First-principles data

Q: What does PBE0 give for rock-salt BaS in Fm3̄m, cubic (based on the r²SCAN-rVV10 crystal structure)?
A: The calculated band gap is 3.81 eV.
As measured, it has a band gap of 3.8 eV (rock salt).

Task: estimate the PBEsol result for green phase BaSm₂CuO₅.
Answer: clamped-ion dielectric permittivity ε(∞) 7.34

Task: estimate the HSE06 result for Bi₂CdS₄ in C2/m, monoclinic.
Answer: lattice constant a 13.188 Å, lattice constant b 3.980 Å, c 15.021 Å and β 115.16 degrees
In experiments on it, a = 13.12, b = 3.986, c = 14.623 Å (single crystal, 296.2 K, single-crystal X-ray diffraction, on the paper's own axes).

Q: What does HSE06+D3 give for ZnSO₄·7H₂O in P2₁2₁2₁, orthorhombic?
A: The formation energy per atom is -1.20 eV atom⁻¹.
Experimentally, it has a formation enthalpy of -735.6 kcal/mol for ZnSO4(H2O)7, or -1.181 eV/atom (goslarite, 298 K).

Q: What does revTPSS give for LaAl in Cmcm, orthorhombic?
A: The cell volume per atom is 25.8 Å^3/atom.

Task: estimate the SCAN result for tetragonal Mo₅Si₃ in I4/mcm, tetragonal.
Answer: formation energy per atom -0.36 eV atom⁻¹
Experiment gives Mo5Si3 (I4/mcm) a formation enthalpy of -309.6 kJ/mol (298 K, Knudsen effusion).

Q: What does r2SCAN0 give for rock-salt BaTe in Fm-3m (on the r2SCAN+rVV10 structure)?
A: The calculated smallest valence-to-conduction band separation at the same k-point is 3.59 eV.

Q: What does rev-vdW-DF2 give for L21 Ni₂NbAl?
A: The formation energy per atom is -0.45 eV atom⁻¹.